Calculated properties

* LiAlC [R$\bar{3}$m]: r2SCAN+rVV10 calculated energy band gap 1.27 eV
* NaBiTi$_2$O$_6$ (sodium bismuth titanate) [Amm2]: r2SCAN+rVV10 calculated energy band gap 2.87 eV [expt.: Na0.5Bi0.5TiO3 (alloy, R3c): optical gap 3.03 eV (ceramic, direct-gap Tauc plot, UV-visible Tauc plot)]
* BaSnS$_2$ [Cc]: hybrid DFT (HSE06) calculated energy band gap 2.27 eV [expt.: BaSnS2 (monoclinic, P21/c): band gap 2.4 eV]
* Mn$_2$Fe$_2$Se$_5$ [I$\bar{4}$]: DFT (r2SCAN) calculated energy band gap 0.66 eV
* CsAlI$_4$ (cesium tetraiodoaluminate) [P2$_1$/m]: hybrid DFT (HSE06) calculated energy band gap 4.19 eV
* LuBiO$_2$Cl$_2$ [Amm2]: hybrid DFT (HSE06) calculated energy band gap 3.49 eV
* ordered Hg$_{0.5}$Cd$_{0.5}$S$_2$C$_2$N$_2$ [I$\bar{4}$]: hybrid DFT (HSE06) calculated energy band gap 3.60 eV [expt.: band gap 3.27 eV]
* monoclinic dicopper tin trisulfide: hybrid DFT (HSE06) calculated energy band gap 0.57 eV
* RbAu (rubidium auride) [Fm$\bar{3}$m]: hybrid DFT (HSE06) calculated energy band gap 2.64 eV
* Na$_3$MnCrS$_5$ [C2/m]: DFT (PBE) calculated energy band gap 0.64 eV
* Na$_3$Mn$_2$O$_5$ [P1]: r2SCAN+U calculated energy band gap 1.13 eV
* CaZn2As2 [P-3m1]: DFT (PBE) calculated energy band gap 0.39 eV
* RbAlO$_2$ (rubidium aluminate) [P2$_1$2$_1$2$_1$]: DFT (PBE) calculated energy band gap 3.87 eV
* SnP$_2$Se$_6$ [R3]: an optimally tuned hybrid with spin-orbit coupling calculated energy band gap 1.56 eV
* MgSO$_4$ (magnesium sulfate) [P3$_1$21]: evGW0 calculated energy band gap 10.09 eV
* WXe$_2$Cl$_6$ [Fm$\bar{3}$m]: hybrid DFT (HSE06) calculated energy band gap 2.70 eV